| Formula | Space group | Case | Theory | Remark | Result | observed |
|---|---|---|---|---|---|---|
| orthorhombic IrAsTe | Pca21, #29 | uniaxial [010] strain of -2.25%, laterally clamped | DFT-PBEsol | - | electron effective mass 0.61 m_0 | - |
| orthorhombic RhPt5 | Cmmm, #65 | - | DFT-HSE06 | without LO-TO splitting | highest optical phonon frequency at Γ 202 cm⁻¹ | - |
| trigonal Nb3Al2Mo4 | P-3m1, #164 | uniaxial [1-100] strain of -4.5%, laterally clamped | DFT-r2SCAN | - | N(E) within ~0.2 eV of EF 0.581 states/eV per atom; elastic strain energy 32.62 meV per atom; uniaxial stress (tension positive) -14.97 GPa | - |
| tetragonal TiPd | P4/mmm, #123 | - | WC | - | N(E) within ~0.2 eV of EF 1.363 states/eV per atom; mean Fermi velocity ⟨vF⟩ 3.446 10⁵ m/s | - |
| Ag2SiO3 | P212121 | -0.75% biaxial strain in the (001) plane | DFT-PBEsol | - | electron effective mass 0.57 m_0 | - |
| cubic SrCoZn3 | Pm-3m, #221 | pressurized to 15 GPa | DFT-PBEsol | - | lattice constant a 4.375 Å; calculated density 6.794 g/cm³; ⟨dNN⟩ 2.369 Å; Sr-site bond length averaged over the 12 nearest neighbours 3.094 Å | - |
| orthorhombic BaPdRhGe2 | F222, #22 | pressurized to 0.5 GPa | DFT-PBEsol | - | average volume per atom 20.9 A^3/atom | - |
| SnPtS4 | P3m1 | -1% biaxial strain in the (0001) plane | rev-vdW-DF2 | - | electron effective mass 0.54 m_0 | - |
| cubic PuRh3 | Pm-3m, #221 | (110) plane strained biaxially by +3%, remaining dimensions unchanged | DFT-r2SCAN | - | ⟨dNN⟩ 2.807 Å; smallest first-neighbour distance of plutonium 2.807 Å; longest center-to-vertex distance in the Pu coordination polyhedron 2.891 Å | - |
| Cs2YInI6 | P4/mmm | - | DFT-HSE06 | doubtful: it includes the strain energy of another functional's geometry | ΔEf -1.44 eV/atom | - |
| tetragonal Sr2NaAuO4 | P4/mmm, #123 | - | DFT-r2SCAN | - | electron effective mass 0.67 m_0 | - |
| TiRuRhAl | F-43m | - | DFT (LDA) | - | lowest q = 0 optical phonon frequency ν_opt (minus sign if imaginary) 240.4 cm⁻¹ | - |
| Y2Ag2ZrSnS8 | C2/m | - | MACE-MPA-0 (machine-learned potential) | - | shear modulus (VRH average) 21.43 GPa; polycrystalline Young's modulus (Hill) 57.14 GPa; polycrystalline Poisson's ratio ν (Hill average) 0.333; longitudinal sound velocity vl (polycrystalline) 4.515 km s⁻¹; transverse acoustic velocity vT in polycrystalline form 2.259 km s⁻¹; Debye temperature from elastic constants 260.5 K | - |
| orthorhombic ordered Sn0.375Si0.625 | Pmm2, #25 | - | PET-OMAD-S (machine-learned potential) | - | lowest q = 0 optical phonon frequency ν_opt (minus sign if imaginary) 46.22 cm⁻¹ | - |
| C6H16Cu2N2O12 | P-1 | - | DFT (LDA) | - | calculated Eg^dir 0.523 eV | - |
| ZrTiS4 | I-4 | - | LDA+SOC | - | calculated Eg^dir 1.845 eV | - |
| monoclinic GdCoPbSi2 | C2, #5 | - | DFT-r2SCAN | - | N(E) within ~0.4 eV of EF 0.372 states/eV per atom; spin polarisation in the vicinity of the Fermi level -0.12 %; largest local spin magnetic moment μ_spin 6.791 Bohr magnetons | - |
| cubic Pb | Pm-3n, #223 | - | DFT (LDA) | doubtful: the k-mesh, or the interpolation on it, may be too coarse | N(E) within ~0.2 eV of EF 0.653 states/eV per atom | - |
| tetragonal ZnTaNi2 | P4/mmm, #123 | - | DFT-PBEsol | without LO-TO splitting | highest optical phonon frequency at Γ 249 cm⁻¹ | - |
| tetragonal CsCu2P | I41/amd, #141 | - | DFT-HSE06 | doubtful | hole conductivity effective mass (directional harmonic mean) 0.884 m_0 | - |
| orthorhombic NbPt3 | Pmmn, #59 | biaxial ε∥ = -0.5%, (100) plane | WC | - | calculated band gap 0.00 eV | - |
| tetragonal SmTeF | P4/nmm, #129 | - | vdW-DF2 | - | N(E) within ~0.2 eV of EF 2.179 states/eV per atom; spin polarisation in the vicinity of the Fermi level 78.34 %; largest local spin magnetic moment μ_spin 5.271 Bohr magnetons | - |
| tetragonal Sr2Pt3ZnGe4 | P-4m2, #115 | - | DFT-r2SCAN | - | average volume per atom 19.8 A^3/atom | - |
| rhombohedral Zr2Ru3Ni | R-3m, #166 | - | BEEF-vdW | - | average volume per atom 16.1 A^3/atom | - |
| tetragonal Ti2MnIn | P4/mmm, #123 | - | DFT-r2SCAN | - | ΔEf -0.20 eV/atom | - |
| orthorhombic ordered Hf0.25Ti0.75Si | Pmmm, #47 | uniaxial [100] strain of -3%, laterally clamped | DFT-r2SCAN | doubtful: the differences between the cells may be largely numerical noise or rounding | N(E) within ~0.2 eV of EF 0.540 states/eV per atom | - |
| CIF3 | Cmc21 | - | BEEF-vdW | - | calculated Eg^dir 3.187 eV | - |
| In3Se3S | R-3m | - | SCAN | - | N(E) within ~0.4 eV of EF 0.321 states/eV per atom | - |
| rhombohedral LiNi5 | R32, #155 | - | DFT-PBEsol | - | ΔEf 0.03 eV/atom | - |
| C4H10Cl2N10Zn | C2/c | +1.2% biaxial strain in the (001) plane | HSE06+D3 | - | lattice constant a 13.58 Å; unit-cell parameter b 9.845 Å; lattice parameter c 10.91 Å; calculated density 1.834 g/cm³; ⟨dNN⟩ 1.248 Å; smallest first-neighbour distance of chlorine 2.276 Å | C4H10Cl2N10Zn (C2/c): a = 13.358, b = 9.694, c = 10.999 Å (single crystal, 120 K, single-crystal X-ray diffraction, on the paper's own axes) |
| tetragonal Y2Ni3TlGe4 | P-4m2, #115 | - | r2SCAN+rVV10 | - | N(E) within ~0.2 eV of EF 0.324 states/eV per atom | - |
| Y2Cd3Si2 | C2/m | on the lattice of Y2Al3Si2 | DFT-r2SCAN | - | bulk elastic modulus 126 GPa | - |